[WC] ScLuO3 (No. 156): computed band-gap energy = 3.53 eV
[TPSS] rock-salt KBr (Fm-3m): polycrystalline Poisson's ratio ν (Hill average) = 0.256, speed of sound (longitudinal, polycrystalline) = 2.896 km/s, transverse sound velocity v_t of the polycrystalline aggregate = 1.659 km/s, elastic Debye temperature θ_D = 162.6 K; vs experiment: Poisson's ratio = 0.3 (rocksalt), longitudinal speed of sound = 3.08 km/s (at 298 K), transverse speed of sound = 1.696 km/s (rock salt, single crystal, 300 K, Hill average of single-crystal constants, ultrasonic pulse), Debye temperature = 172 K (from elastic constants)